Task: estimate the GGA-PBEsol result for Cu2CdVS2Se2 [Fmm2] (on the lattice of Cu2CdSnS2Se2) (remark: without LO-TO splitting).
Answer: highest zone-center phonon 362 cm-1

When unstrained LaNbO4 (monoclinic fergusonite, C2/c) is measured, the band gap is 4.35 eV (powder, UV-vis diffuse reflectance).
Task: estimate the HSE result for m-LaNbO₄ (-0.8% uniaxial strain along [001]).
Answer: theoretical smallest direct gap 5.411 eV

Q: What does MACE-MPA-0 (machine-learned potential) give for Ti₄Fe [I4/m] (+0.8% biaxial strain in the (001) plane)?
A: The volume is 15.4 Å³/atom.

Task: estimate the r²SCAN result for Ru₂RhAl₃ [Cmmm] (remark: without LO-TO splitting).
Answer: highest zone-center phonon 348 cm-1